According to LDA, Hf4InGeN2 (P-6m2) has a density of states within about 0.2 eV of the Fermi energy of 0.362 states/eV per atom.
At the r2SCAN level, BaMn2SbAs (I4mm) (remark: not the ground state; doubtful: it relaxed to a cell whose proportions differ from the given one's by over 8%) shows a heat of formation of -0.73 eV atom⁻¹.
According to HSE06, LaLi5F8 (I-4m2) has an atomic volume of 11.1 Å³ per atom.
At the rev-vdW-DF2 level, Sn3As2P (C2/m) (remark: doubtful: the gap is so narrow that the bands may be crossed or inverted) shows a computed E_gap of 0.07 eV.
At the MACE-MPA-0 (machine-learned potential) level, B19 TiPt (+1% biaxial strain in the (001) plane) (remark: without LO-TO splitting) shows a highest-frequency Γ mode without LO–TO splitting of 210 cm⁻¹.
According to HSE06, BaSrS2O8 (R-3) (at 10 GPa) has a lowest optical phonon frequency at Γ (imaginary shown as negative) of 35.41 cm⁻¹.
According to HSE06, MgTi2Zn (P4mm) (on the lattice of MgSc2Zn) has a computed E_gap of 0.00 eV.
According to r2SCAN, MgAs2 (I4122) (at 4 GPa) has a unit cell dimension a of 7.689 Å, a cell length c of 4.524 Å, a theoretical density of 4.325 g cm⁻³, a mean nearest-neighbor separation of 2.497 Å, a distance from arsenic to the closest atom in its first coordination shell of 2.450 Å and a longest As bond length in the first coordination shell of 2.593 Å.
At the HSE06 level, ZnCd3Te4 (Amm2) shows a computed E_gap of 1.72 eV.
At the r²SCAN+SOC level, Ag3AuSe2 (R32) (-2% uniaxial strain along [11-20]) shows an atomic volume of 22.2 Å³ per atom. Measurements on unstrained Ag3AuSe2 (I4132) find a volume of 20.52 Å³/atom (diffraction).
According to PBEsol, MgZrRuCu (P4mm) has an elastic constant C44 of 46.99 GPa, a Drude plasma energy ħω_p averaged over directions of 4.430 eV, an in-plane Drude plasma frequency of 4.240 eV, a Drude ħω_p (c-axis component) of 4.789 eV, a mean ρ0 × λ over crystal directions of 11.41 10⁻¹⁶ Ω m² and a product of resistivity and electron mean free path in the ab plane of 12.13 10⁻¹⁶ Ω m².
At the HLE16 level, In2CN2O2 (P63/mmc) shows a relative permittivity εr (electronic contribution, averaged over directions) of 3.954, an orientationally averaged refractive index in the long-wavelength limit of 1.988 and a ne − no of 0.387.
According to HSE06+D3, BiSbTe2I2 (Pm) (remark: without LO-TO splitting) has a highest-frequency Γ mode without LO–TO splitting of 173 cm⁻¹.
According to SCAN0, InGa2P2As (I-4m2) (+3.6% biaxial strain in the (001) plane, other dimensions held) has a computed E_gap of 1.69 eV.
According to PBEsol, Pb4Sn2S2TeSe3 (C2) (remark: doubtful: it relaxed to a cell whose proportions differ from the given one's by over 8%) has an atomic volume of 27.6 Å³ per atom.
At the PET-OMAD-S (machine-learned potential) level, TaAu (P4/nmm) (+2.4% uniaxial strain along [100], other dimensions held) (remark: without LO-TO splitting) shows a highest-frequency Γ mode without LO–TO splitting of 167 cm⁻¹.
According to HSE06, Zr4MgSn (I422) has a density of states within about 0.2 eV of the Fermi energy of 0.736 states/eV per atom.
According to PET-MAD-S 1.6 (machine-learned potential), AgIn2BiS2 (I-4m2) has an atomic volume of 28.8 Å³ per atom.
At the r2SCAN level, Sc4As3S (Cmmm) (-1% biaxial strain in the (001) plane) shows a lowest optical phonon frequency at Γ (imaginary shown as negative) of 118.1 cm⁻¹.
At the HSE06+D3(BJ) level, VO2 (P63/mmc) shows an atomic volume of 10.0 Å³ per atom. Measurements on VO2 (P21/c) find a volume of 9.84 Å³/atom (diffraction).
At the PBEsol+DMFT level, Ti2AgAl3 (P2/m) shows a largest long-lived d-shell local moment in the paramagnetic state of 0.189 μ_B, a max. d-shell μ_inst of 1.664 μ_B and a mass enhancement factor of 1.194.
At the TASK level, Ga5PBi2Sb2 (R3m) shows a density of states within about 0.2 eV of the Fermi energy of 0.035 states/eV per atom.
At the r2SCAN level, Al2Sn2Se3S (Fmm2) shows a density of states within about 0.2 eV of the Fermi energy of 0.258 states/eV per atom.
According to mBEEF, Nb2VAu (P4/mmm) has a density of states within about 0.2 eV of the Fermi energy of 0.857 states/eV per atom and an avg. Fermi velocity vF of 3.953 10⁵ m/s.